Computed values

Task: estimate the DFT (PBEsol) result for La₂Rh₂SiGeN₂ (Imma) (under 2.5 GPa).
Answer: atomic volume 16 Å3/atom

Q: What does r2SCAN+rVV10 give for ZnCN₂ (R3̄m) (under uniaxial strain of -1% in the [11̄00] direction)?
A: The atomic volume is 10 Å3/atom.
When unstrained ZnCN2 (I-42d) is measured, the volume is 13.16 Å³/atom (293 K, diffraction).

Q: What does PET-OMat-S (machine-learned potential) give for LuMgF₅ (C2/c)?
A: The compression modulus is 88 GPa.

Task: estimate the SCAN result for CaCuAs (P4/nmm).
Answer: DOS near EF (about ±0.2 eV) 0.056 states/eV per atom

Task: estimate the r2SCAN meta-GGA result for Sr₂ZnF₆ (I4/mmm).
Answer: formation enthalpy -3.6 eV per atom

Task: estimate the r2SCAN meta-GGA result for MgCd₂Zn₃Te₆ (Cm) (ε_biax = -2.25% in the (010) plane).
Answer: harmonic mean of the directional hole effective masses 0.283 m₀, strain energy 8.259 meV per atom and average in-plane normal stress (+ tensile, − compressive) -1.792 GPa

Task: estimate the r2SCAN meta-GGA result for CsRb₂PO₄ (I4̄2m) (remark: doubtful: two programs disagree under PBEsol).
Answer: harmonic mean of the directional hole effective masses 4.474 m₀

Q: What does HSE06 hybrid DFT give for MgZn₂Cl₆ (C2/m) (ε_biax = -0.75% in the (001) plane) (remark: doubtful)?
A: The harmonic mean of the directional hole effective masses is 1.068 m₀.

Q: What does r2SCAN meta-GGA give for 9R-BaRuO₃ (R3̄m) (+2% biaxial (0001) strain at constant perpendicular cell length)?
A: The DOS near EF (about ±0.4 eV) is 0.607 states/eV per atom, the strain energy is 8.201 meV per atom and the average in-plane normal stress (+ tensile, − compressive) is 4.942 GPa.

Task: estimate the GW (G0W0@r2SCAN) result for C₆H₈N₂ (P2₁/c) (under 4.5 GPa).
Answer: theoretical Eg^dir 4.870 eV

Q: What does PET-MAD-S 1.6 (machine-learned potential) give for OsGa₂ (Fddd)?
A: The atomic volume is 14 Å3/atom.

Task: estimate the BLYP result for Co₂AlSn₂ (P3̄m1) (ε_biax = +2% in the (101̄0) plane).
Answer: theoretical energy band gap 0.0 eV

Task: estimate the SevenNet-l3i5 (machine-learned potential) result for MnFeAl (I4mm) (remark: doubtful: it relaxed to a cell whose proportions differ from the given one's by over 8%).
Answer: formation enthalpy -0.3 eV per atom

Q: What does r2SCAN meta-GGA give for TiPd₂Ag₄ (C2/m) (under 20 GPa)?
A: The DOS near EF (about ±0.2 eV) is 0.421 states/eV per atom.

Q: What does rev-vdW-DF2 give for AlInTe₃ (R3m)?
A: The formation enthalpy is -0.3 eV per atom.

Q: What does r2SCAN-L give for Zr₆FeSb₂ (P6̄2m)?
A: The atomic volume is 21 Å3/atom.

Q: What does r2SCAN meta-GGA give for LuCu₂GeP (I4mm)?
A: The formation enthalpy is -0.5 eV per atom.

Q: What does r2SCAN+D3(BJ) give for ReSeTe (P63mc)?
A: The atomic volume is 23 Å3/atom.

Task: estimate the PET-OMAD-S+D3(BJ) (machine-learned potential) result for C4H8N2OS (P21/c) (remark: doubtful: it relaxed to a cell whose proportions differ from the given one's by over 8%; without LO-TO splitting).
Answer: highest optical phonon frequency at Γ 3317 cm^-1

Task: estimate the r2SCAN meta-GGA result for Zr₄PbCdC₂ (P6̄m2).
Answer: density 7.931 g/cm^3, mean NN distance 2.527 Å, a-axis length 3.375 Å, lattice constant c 15.04 Å and average of the 6 shortest interatomic distances from the Pb site 3.179 Å

Q: What does SCAN0 give for Be₄ZnSe₅ (I4̄m2)?
A: The theoretical energy band gap is 4.4 eV.

Q: What does HSE06+D3 give for C4H5IN2O (P-1) (-1.5% biaxial strain in the (010) plane)?
A: The theoretical energy band gap is 4.7 eV.

Task: estimate the EAM (force field) result for TaAl₆ (C2/m) (remark: without LO-TO splitting).
Answer: highest optical phonon frequency at Γ 289 cm^-1

Q: What does PET-MAD-S 1.6 (machine-learned potential) give for Al₃B₂Sb₃As₂ (R3m)?
A: The formation enthalpy is 0.1 eV per atom.